formula	space group	method	remark	result	measured
UN	Fm-3m	GGA-PBE	-	maximum local magnetic moment 1.06 Bohr magnetons; μ_0M_s 0.53 T; abs((N_↑ − N_↓)/(N_↑ + N_↓)) at E$_F$ 66 %; E(lowest non-FM order) − E(FM) 17 meV per magnetic atom	ordered moment 0.75 μB (NaCl type, for U, 0 K, neutron diffraction)
orthorhombic lanthanum cobalt hydride LaCo$_5$H$_4$	Cmmm	r²SCAN	-	maximum local magnetic moment 2.03 Bohr magnetons; μ_0M_s 0.93 T; abs((N_↑ − N_↓)/(N_↑ + N_↓)) at E$_F$ 41 %; E(lowest non-FM order) − E(FM) 87 meV per magnetic atom	-
cubic Co$_4$B$_6$O$_{13}$	I$\bar{4}$3m	r2SCAN+U	-	maximum local magnetic moment 2.52 Bohr magnetons; μ_0M_s 0.00 T; E(lowest non-FM order) − E(FM) -13 meV per magnetic atom	-
trigonal RbNi(SO$_4$)$_2$	P$\bar{3}$	r2SCAN+U	-	maximum local magnetic moment 1.42 Bohr magnetons; μ_0M_s 0.00 T; E(lowest non-FM order) − E(FM) -2 meV per magnetic atom	-
tetragonal chromium boride CrB	I4$_1$/amd	r²SCAN	-	maximum local magnetic moment 1.79 Bohr magnetons; μ_0M_s 0.00 T; abs((N_↑ − N_↓)/(N_↑ + N_↓)) at E$_F$ 0.0 %; E(lowest non-FM order) − E(FM) -2 meV per magnetic atom	-
Cr4MnCoC2	Pmn21	GGA-PBE	-	maximum local magnetic moment 0.62 Bohr magnetons; μ_0M_s 0.00 T; abs((N_↑ − N_↓)/(N_↑ + N_↓)) at E$_F$ 0.0 %; E(lowest non-FM order) − E(FM) -1 meV per magnetic atom	-
trigonal lithium vanadium molybdenum chloride LiVMoCl$_6$	P312	r2SCAN+U	-	maximum local magnetic moment 2.49 Bohr magnetons; μ_0M_s 0.33 T	-
rhombohedral titanium vanadium oxide TiVO$_3$	R3c	r²SCAN	-	maximum local magnetic moment 1.76 Bohr magnetons; μ_0M_s 0.00 T; E(lowest non-FM order) − E(FM) -116 meV per magnetic atom	-
Ca2CrSiN4	C2	r2SCAN+rVV10	the magnetic order is undecided	maximum local magnetic moment 1.60 Bohr magnetons; μ_0M_s 0.23 T; abs((N_↑ − N_↓)/(N_↑ + N_↓)) at E$_F$ 100 %; E(lowest non-FM order) − E(FM) 0.0 meV per magnetic atom	-
CsMoI4	R3m	r2SCAN+rVV10	-	maximum local magnetic moment 2.32 Bohr magnetons; μ_0M_s 0.14 T	-
trigonal NiAs$_2$O$_6$	P$\bar{3}$1m	r2SCAN+U	-	maximum local magnetic moment 1.75 Bohr magnetons; μ_0M_s 0.00 T; E(lowest non-FM order) − E(FM) -6 meV per magnetic atom	ordered moment 2.11 μB (for Ni)
KGdRu4Ge4	P4/mmm	GGA-PBE	-	maximum local magnetic moment 6.94 Bohr magnetons; μ_0M_s 0.00 T; abs((N_↑ − N_↓)/(N_↑ + N_↓)) at E$_F$ 0.0 %; E(lowest non-FM order) − E(FM) -1 meV per magnetic atom	-
monoclinic sodium magnesium nickel oxide Na$_3$MgNi$_4$O$_8$	P2/m	r²SCAN	the magnetic order is undecided	maximum local magnetic moment 1.62 Bohr magnetons; μ_0M_s 0.00 T; E(lowest non-FM order) − E(FM) -1 meV per magnetic atom	-
Rb2MnCl4	Pbam	r²SCAN	-	maximum local magnetic moment 4.41 Bohr magnetons; μ_0M_s 0.00 T; E(lowest non-FM order) − E(FM) -3 meV per magnetic atom	Rb2MnCl4 (tetragonal, I4/mmm): ordered moment 4.4 μB (for Mn, 4.2 K)
alpha-NaMnO$_2$	C2/m	GGA-PBE	-	maximum local magnetic moment 3.06 Bohr magnetons; μ_0M_s 0.00 T; E(lowest non-FM order) − E(FM) -115.9 meV per magnetic atom	ordered moment 2.92 μB (for Mn, neutron powder diffraction)
monoclinic potassium titanium chloride K$_3$TiCl$_6$	P2$_1$/c	r2SCAN+U+rVV10	the magnetic order is undecided	maximum local magnetic moment 0.83 Bohr magnetons; μ_0M_s 0.04 T; E(lowest non-FM order) − E(FM) 0.0 meV per magnetic atom	-
tetragonal titanium tantalum vanadium oxide TiTaVO$_6$	P4$_2$nm	GGA-PBE	-	maximum local magnetic moment 1.34 Bohr magnetons; μ_0M_s 0.24 T; abs((N_↑ − N_↓)/(N_↑ + N_↓)) at E$_F$ 100 %; E(lowest non-FM order) − E(FM) 19 meV per magnetic atom	-
monoclinic calcium cobalt oxide Ca$_4$CoO$_5$	P2$_1$/m	r²SCAN	-	maximum local magnetic moment 2.42 Bohr magnetons; μ_0M_s 0.00 T; E(lowest non-FM order) − E(FM) -24 meV per magnetic atom	-
Mn2TiRuO6	R3	r²SCAN	-	maximum local magnetic moment 3.81 Bohr magnetons; μ_0M_s 0.88 T; abs((N_↑ − N_↓)/(N_↑ + N_↓)) at E$_F$ 100 %; E(lowest non-FM order) − E(FM) 36 meV per magnetic atom	-
orthorhombic zinc cobalt oxide ZnCo$_2$O$_3$	Cmc2$_1$	r2SCAN+U	-	maximum local magnetic moment 2.47 Bohr magnetons; μ_0M_s 0.00 T; E(lowest non-FM order) − E(FM) -38 meV per magnetic atom	-
orthorhombic cobalt niobium telluride CoNbTe$_2$	Pmna	r2SCAN+rVV10	-	maximum local magnetic moment 1.16 Bohr magnetons; μ_0M_s 0.00 T; abs((N_↑ − N_↓)/(N_↑ + N_↓)) at E$_F$ 0.0 %; E(lowest non-FM order) − E(FM) -8 meV per magnetic atom	-
orthorhombic cesium nickel aluminum oxide Cs$_3$NiAlO$_5$	Cmcm	r2SCAN+U	-	maximum local magnetic moment 1.93 Bohr magnetons; μ_0M_s 0.00 T; E(lowest non-FM order) − E(FM) -6 meV per magnetic atom	-
FeBr3	R-3	r2SCAN+U	-	maximum local magnetic moment 4.01 Bohr magnetons; μ_0M_s 0.00 T; E(lowest non-FM order) − E(FM) -4 meV per magnetic atom	ordered moment 4.9 μB (single crystal, for Fe, 4.8 K, single-crystal neutron diffraction)
monoclinic potassium iron oxide KFe$_3$O$_6$	C2/m	r2SCAN+U	the magnetic order is undecided	maximum local magnetic moment 3.95 Bohr magnetons; μ_0M_s 0.00 T; E(lowest non-FM order) − E(FM) -29 meV per magnetic atom	-
monoclinic FePdOCl$_3$	P2$_1$/m	HSE	-	maximum local magnetic moment 3.95 Bohr magnetons; μ_0M_s 0.00 T	-
triclinic calcium aluminum iridium oxide Ca$_3$Al$_2$Ir$_2$O$_{12}$	P1	r2SCAN+rVV10	-	maximum local magnetic moment 1.00 Bohr magnetons; μ_0M_s 0.00 T; E(lowest non-FM order) − E(FM) -110 meV per magnetic atom	-
CaNiF5	P-1	r2SCAN+U	-	maximum local magnetic moment 0.90 Bohr magnetons; μ_0M_s 0.00 T; E(lowest non-FM order) − E(FM) -32 meV per magnetic atom	-
trigonal MnFeSbO$_6$	P312	r2SCAN+U	-	maximum local magnetic moment 4.08 Bohr magnetons; μ_0M_s 0.00 T; E(lowest non-FM order) − E(FM) -21.7 meV per magnetic atom	-
triclinic Mn$_2$(SO$_4$)$_3$	P$\bar{1}$	r²SCAN	-	maximum local magnetic moment 3.31 Bohr magnetons; μ_0M_s 0.00 T; E(lowest non-FM order) − E(FM) -5 meV per magnetic atom	-
monoclinic rubidium potassium chromium bromide RbKCrBr$_4$	P2$_1$	r2SCAN+rVV10	-	maximum local magnetic moment 3.54 Bohr magnetons; μ_0M_s 0.00 T; E(lowest non-FM order) − E(FM) -1 meV per magnetic atom	-
orthorhombic scandium cobalt nickel carbide Sc$_3$Co$_2$NiC$_3$	Cccm	r²SCAN	-	maximum local magnetic moment 1.14 Bohr magnetons; μ_0M_s 0.00 T; abs((N_↑ − N_↓)/(N_↑ + N_↓)) at E$_F$ 0.0 %; E(lowest non-FM order) − E(FM) -32 meV per magnetic atom	-
tetragonal Ge$_2$MoO$_6$	P4$_2$/mnm	r2SCAN+U	-	maximum local magnetic moment 1.11 Bohr magnetons; μ_0M_s 0.00 T; E(lowest non-FM order) − E(FM) -8.4 meV per magnetic atom	-